Calculated properties

Zn7S5SeTe (R3m, no. 160), uniaxial [0001] strain of +0.5% by Stillinger-Weber (force field) -> volume 21.8 Å^3/atom
Cs2Sr2PAs (P4mm), -0.75% biaxial strain in the (001) plane by rMS-RPBEl -> volume 42.3 Å^3/atom
Rh3Zn (Imm2, no. 44), biaxially strained by -1.5% in the (100) plane by PET-MAD-S 1.6 (machine-learned potential) -> volume 13.4 Å^3/atom
Y4AuAsSe2 (P2/m), +0.8% uniaxial strain along [010] by SevenNet-l3i5 (machine-learned potential) -> volume 25.3 Å^3/atom
CdCoF5 (Immm, no. 71), moments aligned ferromagnetically by N12 (remark: doubtful) -> volume 13.9 Å^3/atom
orthorhombic BaCu2Se2, biaxially strained by +3% in the (001) plane by CHGNet 0.3.0 (machine-learned potential) -> volume 22.7 Å^3/atom [experimental value: unstrained BaCu2Se2 (Pnma): volume 21.78 Å³/atom (diffraction)]
FeNiF6 (R-3), at 8 GPa by PBEsol -> volume 10.1 Å^3/atom
Sr2IrNi (R3m, no. 160) by PET-OMat-S (machine-learned potential) -> volume 31.3 Å^3/atom
Cs6BiSbS6 (R3m, no. 160) by r2SCAN -> volume 38.6 Å^3/atom
C4H5BrClN3 (P-1, no. 2) by r²SCAN+D3(BJ) -> volume 11.8 Å^3/atom [experimental value: volume 11.97 Å³/atom (158 K, diffraction)]
Pd3Ga (Pm-3m, no. 221) by WC -> volume 14.5 Å^3/atom
Pb2Mg3S4Se (R3m, no. 160) by PBEsol -> volume 27.2 Å^3/atom
Ru2PtPdNi4 (Pmm2, no. 25) by PBEsol -> volume 12.3 Å^3/atom
Ti2MnFeIr2Al2 (P-4m2, no. 115) by PET-OMat-S (machine-learned potential) -> volume 13.5 Å^3/atom
LiH (lithium hydride) (P6_3/mmc, no. 194) by PBEsol+D3(BJ) -> volume 8.5 Å^3/atom [experimental value: LiH (Fm-3m): volume 8.45 Å³/atom (diffraction)]
CaAl2ZrO6 (R32, no. 155) by r2SCAN -> volume 9.8 Å^3/atom
CdSr2MnO5 (Immm) by SevenNet-0 (machine-learned potential) (remark: not the ground state) -> volume 14.0 Å^3/atom
HfAgSiAs (P4/nmm) by SOGGA -> volume 16.9 Å^3/atom
URuGa5 (P4/mmm, no. 123) by MACE-MPA-0 (machine-learned potential) -> volume 18.5 Å^3/atom
Co4Al3Ge (Pmmm), -2% uniaxial strain along [001] by PBEsol -> volume 11.3 Å^3/atom
BeHg3S4 (P-43m) by r2SCAN -> volume 22.6 Å^3/atom
FeNi5 (P4/mmm, no. 123) by EAM (force field) -> volume 11.0 Å^3/atom
Cs2UO2Cl4 (dicesium uranyl tetrachloride) (C2/m, no. 12), biaxially strained by +0.75% in the (001) plane by SevenNet-0+D3(BJ) (machine-learned potential) -> volume 29.7 Å^3/atom [experimental value: unstrained Cs2UO2Cl4 (C2/m): volume 29.24 Å³/atom (diffraction)]
CaLu2O4 (Fd-3m, no. 227) by r²SCAN-L -> volume 15.1 Å^3/atom [experimental value: CaLu2O4 (Pnma): volume 13.29 Å³/atom (diffraction)]